EAM (force field) gives W₂Mo₅ (C2/m, #12) (5 GPa) a V/N of 16 Å^3/atom.
PET-MAD-S 1.6 (machine-learned potential) gives ZrSi₂O₆ (C222, #21) a V/N of 17 Å^3/atom.
PBE gives SnSiGe₂ (P3m1, #156) (+3% strain applied along the [11̄00] axis) a V/N of 26 Å^3/atom.
SevenNet-l3i5 (machine-learned potential) gives Pb₄SnS₃Te₂ (I4mm, #107) (biaxially strained by -1.5% in the (001) plane) a V/N of 30 Å^3/atom.
PBE predicts that Ti₆Co₇Al₁₆ (Fm3̄m, #225) has a V/N of 14 Å^3/atom.
PBE gives ScSb₃Se₃Te₃ (Cm, #8) (2 GPa) a V/N of 29 Å^3/atom.
PBEsol predicts that Ru3Ge (Pm-3m) has a V/N of 14 Å^3/atom.
Experiment gives GeZrO4 (I41/a) a volume of 10.41 Å³/atom (diffraction). SevenNet-l3i5 (machine-learned potential) gives GeZrO₄ (Pmn2₁, #31) a V/N of 12 Å^3/atom.
rev-vdW-DF2 predicts that Ge₃SSe₅ (P3m1, #156) has a V/N of 22 Å^3/atom.
In experiments on unstrained IrMn (P4/mmm), the volume is 13.53 Å³/atom (diffraction). LDA predicts that IrMn (P4/mmm) (+1.2% biaxial strain in the (001) plane) has a V/N of 12 Å^3/atom.
optB88-vdW gives CsSrCl₃ (cesium strontium chloride) (Cm, #8) (remark: doubtful) a V/N of 36 Å^3/atom.
Experimentally, Y2Mn2O7 (Fd-3m) has a volume of 11.03 Å³/atom (diffraction). SevenNet-0 (machine-learned potential) gives Y2Mn2O7 (Fd-3m) a V/N of 12 Å^3/atom.
PET-OMat-S (machine-learned potential) gives RuCo₅ (C2/m, #12) (biaxially strained by -2% in the (100) plane) a V/N of 11 Å^3/atom.
rev-vdW-DF2 predicts that Bi₂SbTe₃ (P3̄m1, #164) has a V/N of 34 Å^3/atom.
PBE gives KLaRu₂O₆ (P4/mmm, #123) (remark: doubtful) a V/N of 12 Å^3/atom.
When unstrained NaS (R-3m) is measured, the volume is 26.23 Å³/atom (diffraction). PET-OMAD-S+D3(BJ) (machine-learned potential) gives alpha-NaS (P-62m) (-1% biaxial strain in the (0001) plane) a V/N of 21 Å^3/atom.